Calculated properties

When Ag2AlInTe4 (space group I-4) (-1.6% biaxial strain in the (001) plane) is calculated with HSE06@PBE, the calculated band gap is 1.43 eV. We ran GGA-PBEsol on GaB5As6 (space group Pmm2) (-1% uniaxial strain along [001]) and found that its mean atomic volume is 14.9 Å³ per atom. We ran r²SCAN on rhombohedral Zr₃N (space group R-3c) (biaxially strained by -0.75% in the (0001) plane) and found that its calculated band gap is 0.00 eV. When Sr8V3Rh2 (space group P-4m2) is calculated with GGA-PBE, the heat of formation is 0.53 eV/atom. When orthorhombic Fe₂TiO₅ (space group Cmcm) (biaxially strained by +3% in the (100) plane) is calculated with PBE+U, the calculated lowest direct band-gap energy E_dir is 2.349 eV. In the lab, unstrained Fe2TiO5 (alloy, Cmcm) shows a smallest direct gap of 2.16 eV (diffuse reflectance). We ran PET-OMAD-S (machine-learned potential) on ScInGaAlN4 (space group P1) (P1 order with 67% unlike pairs) and found that its ΔE vs. Pm order is -3.627 meV per atom. When trigonal PbSi₂CGe₂ (space group P3m1) is calculated with PET-OMat-S (machine-learned potential), the heat of formation is 0.54 eV/atom. We ran GGA-PBEsol on anti-Ruddlesden–Popper Ba₄As₂O (biaxially strained by +1.6% in the (100) plane) and found that its harmonic mean of the directional hole effective masses is 0.257 m₀, its E(ε) − E(0) is 4.774 meV per atom and its avg. in-plane stress (+ = tension) is 1.454 GPa.